Calculated properties

Q: What does r2SCAN+rVV10 give for layered hexagonal (held flat) AlN with Mg on 8.33% of the cation sites and Hf on 8.33% of the cation sites (stress-free, one quasi-random Al40Mg4Hf4N48 cell) (remark: not checked against measurements)?
A: The a-axis lattice constant is 3.347 Å and the c is 4.222 Å.

Q: What does r2SCAN+rVV10 give for polar orthorhombic (Pca21) ZrO2 with Gd on 6.25% of the cation sites and compensating vacancies on 1.56% of the O sites ((111) film at +1% biaxial strain, one quasi-random Zr30Gd2O63 cell) (remark: not checked against measurements)?
A: The a-axis lattice constant is 5.296 Å, the b is 5.107 Å and the c is 5.150 Å.

Q: What does DFT-LDA give for wurtzite Al0.67Sc0.33N with Mg on 4.17% of the cation sites and Hf on 4.17% of the cation sites (stress-free, one quasi-random Al28Sc16Hf2Mg2N48 cell) (remark: not checked against measurements)?
A: The a-axis lattice constant is 3.286 Å and the c is 4.894 Å.

Task: estimate the DFT-LDA result for polar orthorhombic (Pca21) Hf0.5Zr0.5O2 with Ca on 3.12% of the cation sites, compensating vacancies on 1.56% of the O sites and uncompensated vacancies on 1.56% of the O sites (stress-free, one quasi-random Zr16Hf15CaO62 cell) (remark: not checked against measurements).
Answer: a-axis lattice constant 5.179 Å, b 5.005 Å and c 5.033 Å

Task: estimate the DFT-LDA result for rutile TiO$_2$–GeO$_2$ with (001) superlattice ordering (space group P-421m, 2 cation layers alternating with 2, stress-free, rutile prototype axes with b ≥ a) (remark: not checked against measurements).
Answer: a-axis lattice constant 4.454 Å, lattice constant b 4.454 Å, lattice constant c 2.919 Å and V$_f$.u. 28.95 Å³

Q: What does r2SCAN+rVV10 give for rutile TiO2 with 1 Zn for Ti and 2 Ta for Ti in 8 formula units (lowest arrangement found, stress-free, space group Imm2, the ideal rutile cell's axes a ≤ b) (remark: not checked against measurements)?
A: The a-axis lattice constant is 4.639 Å, the lattice constant b is 4.639 Å, the lattice constant c is 2.994 Å, the V$_f$.u. is 32.21 Å³ and the largest absolute difference between a cell angle and 90° is 0.3 °.

Task: estimate the DFT (PBEsol) result for anatase-type TiO$_2$ ((112) epilayer, biaxial strain +1%, SG C2/c, parent anatase axes, a ≤ b) (remark: not checked against measurements).
Answer: a-axis lattice constant 3.775 Å, lattice constant b 3.775 Å, lattice constant c 9.609 Å, V$_f$.u. 34.22 Å³ and largest absolute difference between a cell angle and 90° 1.0 °

Q: What does DFT (PBEsol) give for B3-type Al$_{0.67}$Sc$_{0.33}$N with In at 12.5% cation-site occupancy (0 GPa, Al$_{26}$Sc$_{16}$In$_6$N$_{48}$ quasirandom supercell, single configuration) (remark: not checked against measurements)?
A: The a-axis lattice constant is 4.604 Å.

Task: estimate the DFT (PBEsol) result for AgInSe2 in R-3m (remark: the lattice has imaginary phonons at 295 K in one or more functionals).
Answer: a-axis length of the hexagonal cell 3.939 Å and c-axis length of the hexagonal unit cell 19.350 Å

Q: What does DFT-LDA give for Sc-doped wurtzite AlN with Sc on 16.7% of cation sites ((0001) film, biaxial strain ε = +3%, one quasi-random cation arrangement in an Al$_{40}$Sc$_8$N$_{48}$ cell) (remark: not checked against measurements)?
A: The a-axis lattice constant is 3.258 Å and the c is 4.786 Å.

Q: What does DFT-LDA give for Lu-substituted AlN in the rocksalt structure (Lu cation-site fraction 50%) (0 GPa, Al$_{24}$Lu$_{24}$N$_{48}$ quasirandom supercell, single configuration) (remark: not checked against measurements)?
A: The a-axis lattice constant is 4.410 Å.

Task: estimate the DFT (PBEsol) result for AsIn in F-43m.
Answer: cell parameter a 6.086 Å
In the lab, AsIn (F-43m) shows a = 6.058 Å (zincblende, 300 K).

Task: estimate the r2SCAN+rVV10 result for HfO$_2$ (polar orthorhombic, No. 29) doped with Lu and Ta on 12.5% and 12.5% of the cation sites respectively (0 GPa, Hf$_{24}$Lu$_4$Ta$_4$O$_{64}$ quasirandom supercell, single configuration) (remark: not checked against measurements).
Answer: a-axis lattice constant 5.235 Å, b 5.025 Å and c 5.053 Å

Task: estimate the DFT (PBEsol) result for BRe$_3$ in Cmcm (remark: the lattice has imaginary phonons at 295 K in one or more functionals).
Answer: cell parameter a 2.8824 Å, lattice constant b 9.3268 Å and lattice constant c 7.2688 Å
Experiment gives BRe3 (Cmcm) a = 2.89, b = 9.313, c = 7.258 Å (diffraction, on the paper's own axes).

Task: estimate the DFT-LDA result for rock salt Al0.67Sc0.33N with Ti on 6.25% of the cation sites and compensating vacancies on 2.08% of the cation sites (stress-free, one quasi-random Al28Sc16Ti3N48 cell) (remark: not checked against measurements).
Answer: a-axis lattice constant 4.188 Å

Q: What does r2SCAN meta-GGA give for BaGe$_2$Li in Pnma (cell setting with b < a < c)?
A: The cell parameter a is 7.426 Å, the lattice constant b is 4.647 Å and the lattice constant c is 11.910 Å.